DFT results

Q: What does DFT-r2SCAN give for BaCu3O4 (space group No. 65) (+1.5% [001] uniaxial strain)?
A: The volume is 15.1 Å³/atom.
Experiment gives unstrained BaCu3O4 (Cmmm) a volume of 14.80 Å³/atom (diffraction).

Task: estimate the PET-OMat-S (machine-learned potential) result for ZrMnRh2 (space group No. 123).
Answer: energy of formation -0.60 eV/atom

Q: What does optB88-vdW give for La2Zn5Al3 (space group P-4m2) (remark: doubtful)?
A: The density of states within about 0.2 eV of the Fermi level is 0.400 states/eV per atom.

Task: estimate the PET-OMat-S (machine-learned potential) result for Ca2TaPt4Si3 (space group No. 115).
Answer: volume 18.3 Å³/atom